## CaBiO2Cl (P21/m), (010) surface, 4.1 Å film
PBEsol results
surface energy: 0.5 J/m2

## ZnAs2 (zinc diarsenide) (P4_32_12, #96), (001) surface plane, slab thickness = 14.5 Å
HSEsol results
calculated smallest direct gap: 2.137 eV
experiment: bulk ZnAs2 (P21/c): band gap 1.05 eV (a direct gap, at an unstated temperature, from exciton absorption spectra)

## LaRh2 (P6_3/mmc, #194)
PBEsol results
density of states within about 0.4 eV of the Fermi level: 0.710 states/eV per atom

## TiNb2Co4Ag (C2/m, #12)
PBEsol+DMFT results
largest lasting moment of a d shell in the paramagnet: 0.542 μB
largest instantaneous moment of a d shell: 1.749 μB
mass enhancement of the quasiparticles: 1.641

## Sr2NiH5 (I4mm), (100) surface, 7.8 Å film
HSE06 results
work function: 2.3 eV

## Ru2Co (P-3m1, #164), (0001) surface plane, slab thickness = 12.6 Å
MS-B86bl results
density of states within about 0.2 eV of the Fermi level: 1.470 states/eV per atom
spin polarisation near the Fermi level: 2.67 %
largest spin moment on one atom: 1.670 μB

## scheelite-type yttrium orthovanadate, (101) surface plane, slab thickness = 13.7 Å
AM05 results
electron affinity: 2.7 eV

## CoPt2O6 (P-31m, #162)
PBEsol results
remark: without LO-TO splitting
top optical phonon: 625 cm-1

## PtPd3Te4Se4 (Cm, #8)
rev-vdW-DF2 results
energy of formation: -0.3 eV/atom

## YZrN2 (P4/mmm)
LDA results
density of states within about 0.4 eV of the Fermi level: 0.241 states/eV per atom

## WMoSe2Te2 (Pmm2, #25), neutral Mo vacancy (VMo) (next to 4 Se and 2 Te), 24-atom supercell
r2SCAN+rVV10 results
mean outward shift of the defect site's first shell of neighbours: -0.039 Å
largest shift of a host atom: 0.137 Å

## CeS2 (cerium disulfide) (Fm-3m, #225)
PBEsol results
longitudinal speed of sound in a polycrystal: 4.785 km/s
transverse speed of sound in a polycrystal: 2.129 km/s
elastic Debye temperature: 253.2 K

## Fe4Pt3Pd (P4/mmm, #123), neutral antisite Pd on the Fe sublattice (PdFe), 32-atom host supercell, chemical potentials taken from the elemental phases
r2SCAN+rVV10 results
remark: doubtful: it includes the strain energy of another functional's geometry
defect formation energy: 0.2 eV

## ZrNbMn4 (P-3m1, #164)
HISS results
spin polarisation near the Fermi level: 2.55 %
largest spin moment on one atom: 4.506 μB

## ZrIr (Cmcm), (001) surface, 6.5 Å film
r2SCAN+SOC results
work function: 4.2 eV

## Y5InSe4 (I4/m), neutral In-on-Y antisite (next to 2 In and 4 Se), 30-atom cell, from the pure elements
HSE06 results
remark: doubtful: it includes the strain energy of another functional's geometry
defect formation energy: 2.5 eV

## RbCl2F (P4/mmm, #123), (110) surface plane, slab thickness = 16.8 Å
HSE06 results
surface energy: 0.1 J/m2

## FeCoSb4 (P2/m, #10), (110) surface plane, slab thickness = 8.4 Å
PBEsol results
remark: doubtful
mean distance to the nearest neighbour: 2.462 Å
distance between the film's outermost nuclei: 6.473 Å
shortest distance between two atoms: 2.441 Å

## Al8P2As3Sb3 (Cm), neutral As vacancy (site 2 of 3), 32-atom cell, from the pure elements
AM05 results
remark: doubtful: it includes the strain energy of another functional's geometry
defect formation energy: 3.6 eV

## CoNi2 (P-3m1, #164)
EAM (force field) results
bulk modulus: 179 GPa

## La3AgAl3Ge2 (P-62m, #189)
PBEsol results
energy of formation: -0.6 eV/atom

## Mg6ZnAl (P-6m2)
r2SCAN results
density of states within about 0.4 eV of the Fermi level: 0.350 states/eV per atom

## Ti2WNi (Fm-3m, #225), Hf on the Ti site (HfTi), 1/16 substitution
r2SCAN results
substitution energy: 0.4 eV

## HfSSe (C2/m, #12), sheet, 1 ML
HSE06+D3(BJ) results
electron affinity: 4.9 eV